[hybrid DFT (HSE06)] t-ZrO2: length of lattice vector a = 3.591 Å, lattice constant c = 5.198 Å [measured: a = 5.11 Å (tetragonal, face-centred fluorite-type cell)]
[DFT (r2SCAN)] scandium oxide Sc3O (space group R-3c), Lu atom occupying a Sc lattice site (Lu_Sc), 1/24 substitution: length of lattice vector a = 5.650 Å, lattice constant c = 15.52 Å, average distance from the dopant site to its 2 nearest neighbors = 2.313 Å, volume change per atom = 0.673 %
[DFT (r2SCAN)] Ta3Sn intermetallic (space group Pm-3n), Sb atom occupying a Ta lattice site (Sb_Ta), 1/24 substitution: length of lattice vector a = 5.309 Å, average distance from the dopant site to its 14 nearest neighbors = 3.148 Å, volume change per atom = 0.915 %
[DFT (r2SCAN)] CoGa5 intermetallic (space group I4/mcm), Al atom occupying a Ga lattice site (Al_Ga) (2-fold site), 1/20 substitution: length of lattice vector a = 6.341 Å, lattice constant c = 9.255 Å, average distance from the dopant site to its 2 nearest neighbors = 2.314 Å, volume change per atom = -0.440 %
[DFT (r2SCAN)] lanthanum palladium gallium arsenide La2Pd4GaAs3 (space group C222): length of lattice vector a = 6.150 Å, lattice constant b = 6.170 Å, lattice constant c = 10.29 Å
[DFT (r2SCAN)] LaPdAl11 intermetallic (space group C2/m), Co atom occupying a Pd lattice site (Co_Pd), 1/4 substitution: length of lattice vector a = 5.197 Å, lattice constant b = 12.73 Å, lattice constant c = 7.194 Å, average distance from the dopant site to its 10 nearest neighbors = 2.614 Å, volume change per atom = -0.848 %
[DFT (r2SCAN)] La2Cu2Ga intermetallic (space group P4/mbm): length of lattice vector a = 7.627 Å, lattice constant c = 3.944 Å, crystallographic density Dx = 6.870 g/cc, average nearest-neighbor distance = 2.758 Å, minimum interatomic distance = 2.452 Å
[DFT (r2SCAN)] CuBS2 (space group I-42d), Hg substituting for Cu, 1 in 8: length of lattice vector a = 5.092 Å, lattice constant c = 8.959 Å, average distance from the dopant site to its 4 nearest neighbors = 2.532 Å, volume change per atom = 3.179 %
[hybrid DFT (HSE06)] magnesium zinc oxide MgZnO2 (space group P-421m): length of lattice vector a = 4.564 Å, lattice constant c = 9.125 Å
[DFT (r2SCAN)] NbPd2 intermetallic (space group Immm), Bi atom occupying a Nb lattice site (Bi_Nb), 1/9 substitution: length of lattice vector a = 2.854 Å, lattice constant b = 3.945 Å, lattice constant c = 8.453 Å, average distance from the dopant site to its 12 nearest neighbors = 2.880 Å, volume change per atom = 1.825 %
[DFT (r2SCAN)] barium hafnium titanium oxide Ba3HfTi2O9 (space group P-3m1), Ga atom occupying a Ti lattice site (Ga_Ti), 1/6 substitution: length of lattice vector a = 5.735 Å, lattice constant c = 7.032 Å, average distance from the dopant site to its 6 nearest neighbors = 2.035 Å, volume change per atom = 0.289 %
[DFT (r2SCAN)] sodium lithium bismuth bromide NaLi2BiBr6 (space group R3): length of lattice vector a = 7.103 Å, lattice constant c = 19.39 Å
[DFT (r2SCAN)] Au (space group Im-3m), Sb substitutional (Sb_Au), 1/32 substitution: length of lattice vector a = 3.291 Å, average distance from the dopant site to its 8 nearest neighbors = 2.884 Å, volume change per atom = 1.121 %
[DFT (r2SCAN)] lanthanum manganese germanide LaMnGe (space group P4/nmm): length of lattice vector a = 4.368 Å, lattice constant c = 7.251 Å [measured: a = 4.254 Å]
[DFT (r2SCAN)] YZr2Zn9 intermetallic (space group C2/m): length of lattice vector a = 9.098 Å, lattice constant b = 5.250 Å, lattice constant c = 8.836 Å
[r²SCAN+rVV10] Pt2SSe3 (space group P3m1), Sb atom occupying a Pt lattice site (Sb_Pt) (next to 3 S and 3 Se), 1/8 substitution: length of lattice vector a = 3.698 Å, lattice constant c = 10.75 Å, average distance from the dopant site to its 6 nearest neighbors = 2.653 Å, volume change per atom = 2.784 %
[r²SCAN+D3(BJ)] WTa2S5Se (space group Cm): length of lattice vector a = 5.715 Å, lattice constant b = 9.874 Å, lattice constant c = 6.433 Å, crystallographic density Dx = 7.516 g/cc, average nearest-neighbor distance = 2.438 Å, ∠(a, c) of the conventional cell = 107.1 deg
[DFT (r2SCAN)] copper germanide Cu3Ge (space group P63/mmc): length of lattice vector a = 5.238 Å, lattice constant c = 4.167 Å, crystallographic density Dx = 8.830 g/cc, average nearest-neighbor distance = 2.569 Å, minimum interatomic distance = 2.564 Å [measured: a = 4.169, c = 7.499 Å (D0_18, phase stable above 636 C)]
[DFT (r2SCAN)] strontium manganese gallium germanide SrMnGa2Ge (space group P2/m), Al atom occupying a Ga lattice site (Al_Ga), 1/12 substitution (remark: doubtful): length of lattice vector a = 4.699 Å, lattice constant b = 4.718 Å, lattice constant c = 4.721 Å, average distance from the dopant site to its 2 nearest neighbors = 2.376 Å, volume change per atom = -0.288 %
[DFT (PBEsol)] lanthanum silver tin germanide La3Ag4Sn2Ge2 (space group C2/m): length of lattice vector a = 8.488 Å, lattice constant b = 15.27 Å, lattice constant c = 4.614 Å
[DFT (r2SCAN)] Sn4As3S (space group Cmmm): length of lattice vector a = 8.097 Å, lattice constant b = 11.55 Å, lattice constant c = 4.073 Å
[DFT (PBEsol)] manganese cobalt germanide MnCo2Ge (space group Fm-3m), Ta atom occupying a Ge lattice site (Ta_Ge), 25% Ta substitution: length of lattice vector a = 5.721 Å, average distance from the dopant site to its 8 nearest neighbors = 2.496 Å, volume change per atom = 3.632 %
[DFT (r2SCAN)] AuCu5Ga2 intermetallic (space group I4/mmm), Fe atom occupying a Cu lattice site (Fe_Cu) (next to 8 Cu and 4 Ga), 1/20 substitution: length of lattice vector a = 5.319 Å, lattice constant c = 7.405 Å, average distance from the dopant site to its 12 nearest neighbors = 2.649 Å, volume change per atom = 0.162 %
[DFT (PBEsol)] cesium gadolinium telluride CsGdTe4 (space group P4/nbm): length of lattice vector a = 6.770 Å, lattice constant c = 9.444 Å
[DFT (r2SCAN)] Sr2CdAsSb (space group Cmc21), Si substituting for Sb, 1 in 6: length of lattice vector a = 4.519 Å, lattice constant b = 17.19 Å, lattice constant c = 8.050 Å, average distance from the dopant site to its 8 nearest neighbors = 3.187 Å, volume change per atom = -0.889 %
[DFT (r2SCAN)] potassium yttrium scandium telluride K2YScTe4 (space group P2/m), I atom occupying a Te lattice site (I_Te) (next to 3 K, 1 Sc and 2 Y), 1/16 substitution: length of lattice vector a = 7.627 Å, lattice constant b = 4.394 Å, lattice constant c = 8.550 Å, average distance from the dopant site to its 6 nearest neighbors = 3.377 Å, volume change per atom = 0.005 %
[DFT (r2SCAN)] aluminum tungsten oxide Al2WO6 (space group P42/mnm): length of lattice vector a = 4.486 Å, lattice constant c = 8.604 Å
[DFT (r2SCAN)] Mg4Pt2PdAu intermetallic (space group R-3m), Ga atom occupying a Pt lattice site (Ga_Pt), 1/8 substitution: length of lattice vector a = 4.503 Å, lattice constant c = 22.09 Å, average distance from the dopant site to its 8 nearest neighbors = 2.828 Å, volume change per atom = 0.965 %
[DFT (r2SCAN)] scandium chromium oxide ScCrO4 (space group Cmcm), Mn atom occupying a Cr lattice site (Mn_Cr), 1/6 substitution: length of lattice vector a = 5.623 Å, lattice constant b = 8.345 Å, lattice constant c = 6.552 Å, average distance from the dopant site to its 4 nearest neighbors = 1.687 Å, volume change per atom = -0.858 %
[r²SCAN+rVV10] 1T-HfS2 (space group P-3m1), Co substituting for Hf, 1 in 9: length of lattice vector a = 3.595 Å, lattice constant c = 5.759 Å, average distance from the dopant site to its 6 nearest neighbors = 2.356 Å, volume change per atom = -3.955 %
[DFT (r2SCAN)] FeCaSrBaO6 (space group F-43m): length of lattice vector a = 8.140 Å
[DFT (r2SCAN)] lanthanum scandium palladium silicide La2ScPd4Si3 (space group C222), Ga atom occupying a Si lattice site (Ga_Si) (5-fold site), 1/9 substitution: length of lattice vector a = 6.080 Å, lattice constant b = 6.100 Å, lattice constant c = 10.46 Å, average distance from the dopant site to its 5 nearest neighbors = 2.562 Å, volume change per atom = 0.555 %